LDA predicts that tetragonal ordered Cd₀.₅Mg₀.₅Te (P4/mmm) has a density of states within about 0.2 eV of the Fermi energy of 0.322 states/eV per atom and a Fermi-surface average of vF of 4.414 10⁵ m/s.
HISS gives cubic RuCo₂Ga (Fm3̄m) an average volume per atom of 13.0 Å³/atom.
PET-OMat-S (machine-learned potential) predicts that Y2TiNbGe2 (P-4m2) has a heat of formation of -0.70 eV atom⁻¹.
PET-OMat-S (machine-learned potential) gives hexagonal BaAs (P6̄2m) a lowest zone-center optical phonon frequency (negative if imaginary) of 62.89 cm⁻¹, a lattice thermal conductivity (κxx + κyy + κzz)/3 at room temperature of 1.512 W/(m·K), a κL perpendicular to c at room temperature of 1.522 W/(m·K), a lattice thermal conductivity in the c direction at room temperature of 1.492 W/(m·K) and a mean κ_lat of the monoisotopic crystal at room temperature of 1.514 W/(m·K).
B3LYP+SOC predicts that tetragonal ordered Mg₀.₅Hg₀.₅Te (P4̄m2) (biaxial ε∥ = +0.5%, (001) plane) has a calculated direct band gap of 1.215 eV, an elastic strain energy of 0.236 meV/atom and an average in-plane stress (tensile positive) of 0.207 GPa.
optB86b-vdW gives trigonal CaScCu₂Pb₂ (P3̄m1) a density of states within about 0.2 eV of the Fermi energy of 0.471 states/eV per atom.
PBEsol+SOC predicts that cubic ScNbRu₄ (F4̄3m) (lattice fixed to that of ScNbCo₄) has a density of states within about 0.2 eV of the Fermi energy of 0.917 states/eV per atom.
MS-B86bl predicts that tetragonal Sc₂Zr₂CoNiZn₂ (I4mm) (remark: doubtful: the average over energy may be far from the value at the Fermi level itself, and can even change the other way) has a density of states within about 0.2 eV of the Fermi energy of 0.784 states/eV per atom.
WC predicts that tetragonal Y₂HfIn₃ (P4/mmm) has a heat of formation of -0.40 eV atom⁻¹.
GGA-PBEsol predicts that rhombohedral CdZn₆Se₇ (R3m) has a Debye temperature from elastic wave velocities of 255.8 K.
HSEsol gives MgLaCu2P2 (P-3m1) (remark: without LO-TO splitting) an ω_max(Γ) of 316 cm⁻¹.
r²SCAN gives tetragonal strontium orthosilicate (Sr₂SiO₄) (I4/mmm) a calculated direct band gap of 5.178 eV.
r²SCAN predicts that hexagonal LaAu₂Zn₃ (P6/mmm) (lattice fixed to that of LaRh₂Zn₃) has a product of resistivity and electron mean free path along the c direction of 7.910 10⁻¹⁶ Ω m².
OFR2 gives hexagonal Zr₃Ag₂PdAl₃ (P6̄2m) a density of states within about 0.2 eV of the Fermi energy of 0.485 states/eV per atom.
HSE predicts that monoclinic LiAg₂Ga₃O₆ (C2/m) (remark: doubtful: the cell and its end members may not have kept one structure) has an energy of mixing ΔE_mix (reference states: AgGaO₂ and LiGaO₂, both in space group R3̄m) of 75.98 meV/atom.
HSE predicts that PbSbTe3 (P21/m) (remark: doubtful: it includes the strain energy of another functional's geometry) has a heat of formation of -0.15 eV atom⁻¹.
PBEsol+SOC gives rhombohedral La₂GaNiO₆ (R3̄) a density of states within about 0.2 eV of the Fermi energy of 0.204 states/eV per atom, a maximum local spin moment of 0.744 μB and a maximum absolute local orbital moment of 0.062 μB.
LAK gives tetragonal PNO (P4̄) a calculated direct band gap of 5.178 eV.
HSE predicts that NbRu (Cmmm) has a density of states within about 0.2 eV of the Fermi energy of 0.741 states/eV per atom and a Fermi-surface average of vF of 5.193 10⁵ m/s.
HSE gives monoclinic Tl₂BaSn₂Te₄ (C2/m) a calculated energy gap of 0.73 eV.
HISS gives CaC2-type yttrium dicarbide (ε = +2% along [110], all other strain components zero) a calculated energy gap of 0.00 eV. In the lab, unstrained YC2 (I4/mmm) shows a band gap of 0 eV (a metal, no gap).
SevenNet-l3i5 (machine-learned potential) predicts that rhombohedral Nb₂Mn₃Si (R3̄m) (remark: without LO-TO splitting) has an ω_max(Γ) of 451 cm⁻¹.
r²SCAN gives BaPdCdGa (R3m) (-2% uniaxial strain along [0001]) a density of states within about 0.2 eV of the Fermi energy of 0.579 states/eV per atom, a Fermi-surface average of vF of 4.958 10⁵ m/s, an elastic strain energy of 1.516 meV/atom and a σ (uniaxial, tension positive) of -0.861 GPa.
r²SCAN gives Ti₂InC MAX phase (ε = -2.25% along [0001], all other strain components zero) (remark: without LO-TO splitting) an ω_max(Γ) of 640 cm⁻¹.